First-principles data

| Compound | Space group | System | Method | Remark | Result | experiment |
|---|---|---|---|---|---|---|
| Cs2NaYCl6 | Fm-3m | - | revPBE | doubtful | hole eff. mass (directional harmonic avg.) 1.893 m₀ | - |
| ZnGeBr6 | - | sheet, on the lattice of CdGeBr6 | WC | - | calculated minimum direct band gap 1.567 eV | - |
| stannite-type Cu2ZnSnS4 | - | +2.4% (100) biaxial strain | PBE | - | atomic volume 21 A^3/atom | unstrained Cu2ZnSnS4 (I-4): volume = 20.02 Å³/atom (293 K, diffraction) |
| MnZnPI | Cm | - | PET-OMat-S (machine-learned potential) | doubtful | compression modulus 30 GPa | - |
| AuPSn2O6 | Pmm2 | - | PET-MAD-S 1.6 (machine-learned potential) | - | atomic volume 13 A^3/atom | - |
| TiTaRuCo | P4mm | - | r²SCAN | doubtful: it includes the strain energy of another functional's geometry | enthalpy of formation -0.5 eV/atom | - |
| wurtzite InN | P6_3mc | - | rev-vdW-DF2 | - | compression modulus 123 GPa | bulk modulus = 125 GPa (wurtzite, X-ray diffraction) |
| CaGa2As2 | R-3m | uniaxial ε_[11-20] = +2%, ε⊥ = 0 | PBE | - | strain energy 2.885 meV/atom; applied uniaxial stress (σ > 0 for tension) 2.056 GPa | - |
| Mo2ReS6 | P3m1 | -1.5% biaxial strain in the (0001) plane | PBE+D3(BJ) | - | lattice strain Δd/d0 of the (0001) planes 1.363 % | - |
| Hf3CN2 | Cmcm | - | r²SCAN | - | mean density of states in a window of roughly ±0.4 eV centred on EF 0.228 states/eV per atom; relative energy vs. I4/mmm ordering -4.962 meV/atom | - |
| Ge2ZrSnO6 | R3m | - | LDA | - | electron effective mass 0.70 m₀ | - |
| KCuMoN2 | P-4m2 | -0.5% uniaxial strain along [100] | vdW-DF2 | - | mean density of states in a window of roughly ±0.2 eV centred on EF 0.653 states/eV per atom; strain energy 0.113 meV/atom; applied uniaxial stress (σ > 0 for tension) -0.546 GPa | - |